Calculated properties

DFT (r2SCAN) predicts that V2RhIr [P4/mmm] has a volume of 13.6 Å3/atom.
DFT (r2SCAN) gives Sr2PtSi3 [Fmmm] a volume of 23.1 Å3/atom.
DFT (r2SCAN) gives MgNi2Ga2 [P4/mbm] a volume of 13.5 Å3/atom.
DFT (r2SCAN) predicts that La4CuIn3 [P4/mmm] has a volume of 29.1 Å3/atom.
DFT (r2SCAN) gives Zn11In3 [Immm] a volume of 17.4 Å3/atom.
r2SCAN+rVV10 predicts that Ca2BiSb [R3m] has a volume of 33.5 Å3/atom.
DFT (r2SCAN) predicts that Ce2MgGe2 [P4/mbm] has a volume of 24.9 Å3/atom. In the lab, it shows a volume of 24.92 Å³/atom (diffraction).
DFT (r2SCAN) gives Cu4Ag2Au5 [C2/m] a volume of 15.4 Å3/atom.
DFT (r2SCAN) gives ScPd4Ga [C2/m] a volume of 15.5 Å3/atom.
DFT (r2SCAN) gives Ni2CoSi [P2_1/m] a volume of 10.6 Å3/atom.
r2SCAN+rVV10 gives Tl5BiS4 [C2/m] a volume of 28.4 Å3/atom.
DFT (r2SCAN) predicts that HfZrBi [P4/nmm] has a volume of 23.5 Å3/atom.
r2SCAN+U gives BaCo(AsO4)2 [R-3] a volume of 13.0 Å3/atom.
DFT (r2SCAN) predicts that Ti3Pt4Bi2Sb2 [I-42m] has a volume of 22.1 Å3/atom.
DFT (r2SCAN) gives Ba5Ga2Sb [I4/mcm] a volume of 40.6 Å3/atom.
r2SCAN+rVV10 gives C20H30Se [C2] a volume of 8.4 Å3/atom.
r2SCAN+U gives Pb3PuO6 [R-3] a volume of 17.2 Å3/atom.
DFT (r2SCAN) predicts that FeCo4Ir [P4/mmm] has a volume of 11.8 Å3/atom.
DFT (r2SCAN) predicts that Sr3Rh4Al12 [P6_3/mmc] has a volume of 17.6 Å3/atom.
r2SCAN+rVV10 gives SrHfTe3 [Pnma] a volume of 31.7 Å3/atom.
DFT (r2SCAN) gives Fe3GeC [Cmcm] a volume of 10.8 Å3/atom.
r2SCAN+rVV10 predicts that Cs3Sm2TbTe6 [C2/m] has a volume of 39.7 Å3/atom.
DFT (r2SCAN) gives RuIrTe4 [P2/m] a volume of 23.8 Å3/atom.
DFT (r2SCAN) predicts that CsBC4N4 [I4_1/a] has a volume of 20.5 Å3/atom. Measurements on it find a volume of 20.44 Å³/atom (293 K, diffraction).